orthorhombic lanthanum tantalate, (010) slab, 7.5 Å film / vdW-DF-C09 / ionization energy: 6.30 eV
Heusler FeCo2In [Fm-3m, cubic], (110) slab, 8.3 Å film / DFT-PBEsol / mean distance to the nearest neighbour: 2.424 Å / distance between the film's outermost nuclei: 7.102 Å / shortest distance between two atoms: 2.347 Å
ScAlN2 [R-3m, rhombohedral], point defect Zr_Sc, under +2% of biaxial strain in the (0001) plane ({111} on the underlying cubic axes), 1 in 8 / DFT-PBE (remark: doubtful: it includes the strain energy of another functional's geometry) / substitution energy: 0.41 eV
magnesium metasilicate [C2/m, monoclinic], (100) slab, 12.3 Å film / DFT (LDA) (remark: doubtful: it includes the strain energy of another functional's geometry) / surface energy: 0.49 J/m²
RhPd [P4/mmm, tetragonal], (110) slab, 11.5 Å film / DFT-PBE (remark: doubtful: it includes the strain energy of another functional's geometry) / surface energy: 2.01 J/m²
L12 Pd3Au [Pm-3m] / PET-OMat-S (machine-learned potential) / bulk modulus: 161 GPa
aluminium chloride [C2/m, monoclinic], under +2.4% of biaxial strain in the (001) plane / PBE+D3(BJ) / lattice constant a: 6.084 Å / lattice constant b: 10.53 Å / lattice constant c: 6.173 Å; vs experimental value: AlCl3 (C2/m): a = 5.914, b = 10.234, c = 6.148 Å (diffraction structure refinement, on the paper's own axes)
rutile-type iridium dioxide / DFT (LDA) (remark: doubtful: it includes the strain energy of another functional's geometry) / formation energy: -1.14 eV per atom; vs experimental value: formation enthalpy -240.2 kJ/mol
Ga6AsP2Sb3 [P31m, trigonal], (10-10) slab, 12.5 Å film / DFT-PBE / electron affinity: 4.06 eV
CoNi2Al3 [P-3m1, trigonal] / r²SCAN+rVV10 / density of states within about 0.4 eV of the Fermi level: 0.567 states/eV per atom
orthorhombic calcium hydride, (100) slab, 14.8 Å film / HSE06@PBE / calculated band gap: 4.25 eV
gamma-lithium aluminum oxide, point defect Zn_Li, 1 in 8 / rVV10 / substitution energy: 4.07 eV
α-magnesium hydride, (100) slab, 15.6 Å film / DFT-PBEsol / surface energy: 0.65 J/m²
Hf2ZrC3 [Immm, orthorhombic], (010) slab, 4.6 Å film / DFT-PBEsol / surface energy: 2.03 J/m²
Mo2STe3 [P3m1, trigonal], neutral point defect V_S, 24-atom cell / DFT (LDA) (remark: doubtful) / net spin moment of the cell: 0.001 μB
beta-germanium(IV) nitride, (0001) slab, 6.2 Å film / DFT-PBE (remark: doubtful: it includes the strain energy of another functional's geometry) / surface energy: 1.89 J/m²